Calculated properties

At the r2SCAN+rVV10 level, KSbTe (space group #11) shows a net magnetic moment μ of 0.00 μ_B/atom.
According to r2SCAN meta-GGA, H at an interstitial site in calcite-type ScBO₃ has a H binding energy (one added atom) of -2.94 eV, a partial atomic volume of a single added H atom of 2.3 Å^3 and a change in total magnetization of the cell upon insertion of one H atom of 1 μB.
At the HSEsol level, Ca₇Zn₁₆SiSb₁₆ (space group #12) shows a mass density of 5.61 g/cm³ and an energy above the convex hull of competing phases of 39 meV/atom.
According to r2SCAN meta-GGA, Cu₉Hg₄Be₃Ge₄Te₂₀ (space group #82) has a computed E_gap of 0.00 eV.
At the r2SCAN meta-GGA level, ScNbO4 (space group P2/c) shows a computed E_gap of 3.80 eV. As measured, it has an optical gap of 4.8 eV (from a fit with excitons, not a Tauc plot, at room temperature, by diffuse reflectance, on a powder).
According to r2SCAN+rVV10, Ba₂LaAlO₅ (space group #69) has a mass density of 6.14 g/cm³, an energy above the convex hull of competing phases of 15 meV/atom and a cohesive energy of 6.27 eV atom⁻¹.
According to r2SCAN+rVV10, the (112) surface of NbPt5Si (space group P4/mmm) has a surface energy of 1.85 J/m².
At the r2SCAN meta-GGA level, Cr3Ir2Au2 (space group I4/mmm) shows a site magnetic moment (max.) of 3.09 μB, a saturation magnetisation μ_0M_s of 0.00 T, an absolute spin polarisation at the Fermi level of 0.00 % and an E(lowest non-FM order) − E(FM) of -219 meV per magnetic atom.
According to r2SCAN meta-GGA, a (101̄)-oriented Rh₂SnAs surface (space group #4) (remark: on (10−1), next to Rh) has a ΔE‡_diss from H₂(g) (r²SCAN) of 0.14 eV, a H₂ dissociated-state energy with the fragments next to each other (r2SCAN meta-GGA) of 0.02 eV and a DFT-r2SCAN transition-state energy for bond cleavage in H₂ of 0.14 eV.
At the r2SCAN meta-GGA level, KTa₂W₄N₈ (space group #25) shows a shear modulus of elasticity of 79 GPa and a modulus of elasticity in tension of 205 GPa.
At the r2SCAN meta-GGA level, Yb₂C (space group #164) shows a bulk modulus of 34 GPa.
At the r2SCAN+U+rVV10 level, VO2F (space group C2/c) shows a net magnetic moment μ of 0.00 μ_B/atom.